formula & symmetry & system & functional & remark & result & experiment \\
\hline
MgTiS$_3$ & C2/c, #15 & - & DFT-r2SCAN & - & density 2.576 g/cm³; mean distance to the nearest neighbour 2.311 Å; lattice constant a 12.16 Å; lattice constant b 11.23 Å; lattice constant c 6.505 Å; β of the conventional cell 102.2 ° & - \\
Ti$_2$CrIr$_2$CuGa$_2$ & P$\bar{4}$m2, #115 & - & SevenNet-l3i5 (machine-learned potential) & without LO-TO splitting & highest zone-center phonon frequency 258 cm⁻¹ & - \\
L12 TiPd3 & Pm-3m & +2.4% biaxial strain in the (111) plane & DFT (LDA) & - & lowest optical phonon at the zone centre (negative if imaginary) 119.1 cm⁻¹ & - \\
RuCu6Pd2 & Immm & - & PET-OMat-S (machine-learned potential) & without LO-TO splitting & highest zone-center phonon frequency 231 cm⁻¹ & - \\
Nb$_4$WMo$_3$ & I4/mmm, #139 & I4/mmm ordered phase, 50% dissimilar pairs & DFT-r2SCAN & - & volume 17 Å³ per atom & - \\
Ba$_4$Zr$_3$Te$_{10}$ & I4/mmm, #139 & - & DFT-PBEsol & - & volume 36 Å³ per atom & - \\
VNb & Pmm2, #25 & - & AM05 & - & density of states within about 0.2 eV of the Fermi level 1.593 states/eV per atom & - \\
Co$_7$Ni$_2$Cu & P3m1, #156 & at p = 12 GPa & DFT-PBEsol & - & change in volume -4.581 % & - \\
SiGe4C3 & I-42m & +1.5% biaxial strain in the (100) plane & PET-MAD-S 1.6 (machine-learned potential) & - & energy relative to the unstrained cell 4.931 meV/atom; mean in-plane stress, positive in tension 3.634 GPa & - \\
ZrCo7 & P-6m2 & on the lattice of TiCo7 & MS-PBEl & - & computed band gap 0.0 eV & - \\
W$_3$Mo$_2$ & Fmmm, #69 & uniaxially strained by -1.5% along [001] & DFT (LDA) & - & volume 15 Å³ per atom & - \\
CaTiIrAl & P4$_2$22, #93 & - & DFT-PBEsol & - & energy relative to the F-43m order 99.32 meV/atom & - \\
AcLaTl$_2$Te$_3$Se & C2/m, #12 & under biaxial strain of +1% in the (001) plane & DFT-HSE06 & - & lattice constant a 16.36 Å; lattice constant b 9.437 Å; lattice constant c 9.724 Å; density 6.639 g/cm³; mean distance to the nearest neighbour 3.239 Å; shortest distance from Te to its first shell of neighbours 3.250 Å & - \\
Ba$_3$Sn$_2$O$_7$ & Cmmm, #65 & under biaxial strain of -2.4% in the (100) plane & DFT-HSE06 & - & volume 15 Å³ per atom & - \\
Tl$_4$HClBr$_2$ & P2/m, #10 & using the Cs$_4$HClBr$_2$ cell parameters & r²SCAN-L & - & computed band gap 2.2 eV & - \\
Pb6S2SeTe3 & C2/m & +1.5% biaxial strain in the (001) plane & MN12-SX & doubtful & refractive index at 589 nm 5.647 & - \\
BaSr$_2$O$_3$ & Immm, #71 & ordered variant in Imm2 & DFT-HSE06 & - & energy relative to the Immm order 0.000 meV/atom & - \\
C15 ZrFe2 & Fd-3m & -1.5% biaxial strain in the (001) plane, other dimensions held & AM05 & - & net magnetic moment 0.9 μB per atom & unstrained ZrFe2 (C15, Fd-3m): saturation moment per atom = 1.07 μB \\
In$_2$Sb$_2$Se$_3$Te$_3$ & Imm2, #44 & - & DFT-r2SCAN & - & density of states within about 0.2 eV of the Fermi level 0.473 states/eV per atom & - \\
Cs$_2$NiRhS$_4$ & P2/c, #13 & uniaxial strain ∥ [010]: -3%, transverse dimensions constant & DFT-HSE06 & - & largest spin moment on one atom 1.214 μB; energy relative to the unstrained cell 8.204 meV/atom; uniaxial stress, positive in tension -4.062 GPa & - \\
Zr2TiPt4Si4 & Immm & +1.2% uniaxial strain along [010] & PBEsol+DMFT & - & largest lasting moment of a d shell in the paramagnet 0.250 μB; largest instantaneous moment of a d shell 1.629 μB; mass enhancement of the quasiparticles 1.113 & - \\
CoNi & C2/m & - & PBEsol+SOC & doubtful: it includes the strain energy of another functional's geometry & energy relative to the P4/nmm structure 8.59 meV/atom & - \\
MgZr2N & C2/m & - & PET-OMat-S (machine-learned potential) & doubtful & lowest optical phonon at the zone centre (negative if imaginary) 135.3 cm⁻¹ & - \\
C$_7$H$_9$NO$_6$S & P$\bar{1}$, #2 & at p = 1.5 GPa & LC-ωPBE & - & computed band gap 9.1 eV & - \\
Si$_3$Ge$_5$O$_{16}$ & P1, #1 & - & DFT-r2SCAN & - & volume 13 Å³ per atom & - \\
delafossite LaCuO$_2$ & R$\bar{3}$m, #166 & under biaxial strain of -0.8% in the (10$\bar{1}$0) plane & DFT-PBEsol & doubtful & hole mass (harmonic mean over directions) 1.903 m_e & - \\
PdSe & P63/mmc & - & MACE-MPA-0 (machine-learned potential) & - & shear modulus (Hill average) 7.38 GPa; Young's modulus (Hill average) 21.66 GPa; elastic constant C11 124.2 GPa; elastic constant C12 117.5 GPa; elastic constant C13 94.03 GPa; elastic constant C33 155.2 GPa & - \\
Ag$_2$FeCuP$_2$O$_8$ & P$\bar{4}$, #81 & uniaxially strained by -1.5% along [001] & DFT-r2SCAN & - & computed band gap 0.0 eV & - \\
AgNCO & P2$_1$/m, #11 & at p = 3 GPa & PBEsol+D3(BJ) & - & computed band gap 2.9 eV & - \\
Ti3O & R32 & - & GFN1-xTB (tight binding) & - & volume 14 Å³ per atom & Ti3O (P-31c): volume = 13.72 Å³/atom (diffraction) \\
K$_2$TaBr$_6$ & Fm$\bar{3}$m, #225 & under biaxial strain of -0.75% in the (001) plane & PET-MAD-S 1.6 (machine-learned potential) & - & energy relative to the unstrained cell 0.252 meV/atom; mean in-plane stress, positive in tension -0.166 GPa & - \\
CoNi$_8$ & I4/mmm, #139 & - & OFR2 & - & density of states within about 0.2 eV of the Fermi level 1.257 states/eV per atom; spin polarisation near the Fermi level -74.43 %; largest spin moment on one atom 1.812 μB & - \\